Computed values

Q: What does GGA-PBE give for orthorhombic HfSi (space group Cmcm, No. 63)?
A: The cell volume per atom is 20 Å^3/atom.
Experiment gives HfSi (Pnma) a volume of 16.97 Å³/atom (diffraction).